formula	space group	case	functional	remark	E_f [eV/atom]	experimental value
Ag3SbTe4	C2/m	-	HSE	doubtful: it includes the strain energy of another functional's geometry	-0.07	-
Mg2ScWO6 (magnesium scandium tungsten oxide)	R3	ordering with R3 symmetry, 12% of pairs unlike	WC	doubtful: it includes the strain energy of another functional's geometry	-2.61	-
MnCo3	P63/mmc	-	GGA-PBEsol	doubtful	0.01	-
Tl2CdPbS4 (thallium cadmium lead sulfide)	P4/nbm	-	HSE	doubtful: it includes the strain energy of another functional's geometry	-0.33	-
CrPt2Cu	P4/mmm	-	BEEF-vdW	-	-0.26	-
Ca4As2ClI	R3m	ordering with R3m symmetry, 10% of pairs unlike	DFT-LDA	doubtful: it includes the strain energy of another functional's geometry	-1.53	-
Pt2Al3	P-3m1	-	vdW-DF3-opt1	-	-1.00	formation enthalpy = -475 kJ/mol (quoted from the de Boer and Pretorius compilations)
LuInCl6 (lutetium indium chloride)	C2/c	-	MACE-MPA-0+D3(BJ) (machine-learned potential)	-	-1.92	-